{"formula": "Ba₂ScAuO₆", "sg": "Fm3̄m, No. 225", "xc": "DFT-r2SCAN", "remark": "doubtful", "average electron effective mass [mₑ]": 0.55}
{"formula": "cubic diamond (carbon)", "case": "+3.38% shear strain between [001] and [110]", "measured": "unstrained C (diamond, Fd-3m): highest zone-centre phonon = 1332 cm⁻¹ (single crystal, T2g, Raman)", "xc": "HISS", "remark": "without LO-TO splitting", "maximum zone-center phonon frequency (no LO-TO splitting) [cm⁻¹]": 1473}
{"formula": "YPbO2Cl", "sg": "I4mm", "xc": "DFT-HSE06", "V/N [Å^3/atom]": 20}
{"formula": "Ga₂B₄As₃Sb₃", "sg": "P3m1, No. 156", "xc": "DFT-PBEsol", "V/N [Å^3/atom]": 19}
{"formula": "orthorhombic zinc monoarsenide", "case": "-1.6% uniaxial strain along [010]", "measured": "unstrained ZnAs (Pbca): band gap = 0.9 eV (diffuse reflectance)", "xc": "DFT-HSE06", "calculated VBM–CBM gap [eV]": 0.9}
{"formula": "TiPt₅", "sg": "Cmmm, No. 65", "xc": "HSEsol", "density of states within about 0.2 eV of the Fermi energy [states/eV per atom]": 0.559}
{"formula": "CuAu-ordered GaAlAs2", "sg": "P-4m2", "xc": "DFT-PBEsol", "V/N [Å^3/atom]": 23}
{"formula": "Y5Mg", "sg": "P-6m2", "case": "on the lattice of Ca5Mg", "xc": "r2SCAN+SOC", "density of states within about 0.2 eV of the Fermi energy [states/eV per atom]": 2.082}
{"formula": "K₂GaCoO₄", "sg": "Pm, No. 6", "xc": "LC-ωPBE", "calculated VBM–CBM gap [eV]": 9.3}
{"formula": "Ag₂ScBO₄", "sg": "I4̄, No. 82", "xc": "WC", "V/N [Å^3/atom]": 12}
{"formula": "SrPbO₂", "sg": "P4mm, No. 99", "xc": "SCAN", "remark": "doubtful: it includes the strain energy of another functional's geometry", "mixing enthalpy with respect to P4/nmm PbO and P4/nmm SrO [meV/atom]": -9.743}
{"formula": "PtCo₂Pd", "sg": "P4mm, No. 99", "xc": "DFT-r2SCAN", "remark": "doubtful: it relaxed to a cell whose proportions differ from the given one's by over 8%", "min. optical phonon freq. at Γ (imag. as negative) [cm⁻¹]": 99.80}
{"formula": "CaSc2O4", "sg": "P21/m", "xc": "DFT-r2SCAN", "total (electronic + ionic) dielectric constant": 17}
{"formula": "SrSnS₂", "sg": "Cm, No. 8", "xc": "DFT-HSE06", "calculated minimum vertical band gap [eV]": 0.856}
{"formula": "Co₂FePb", "sg": "Fm3̄m, No. 225", "xc": "DFT-r2SCAN", "remark": "without LO-TO splitting", "maximum zone-center phonon frequency (no LO-TO splitting) [cm⁻¹]": 199}
{"formula": "HfZrMoAu", "sg": "F-43m", "xc": "DFT (LDA)", "V/N [Å^3/atom]": 18}